C5H9NS2 (P-1): calculated and measured properties

Volume. Calculations give 10.1 Å³/atom with r²SCAN+rVV10. Experiment gives 10.80 Å³/atom (293 K, diffraction).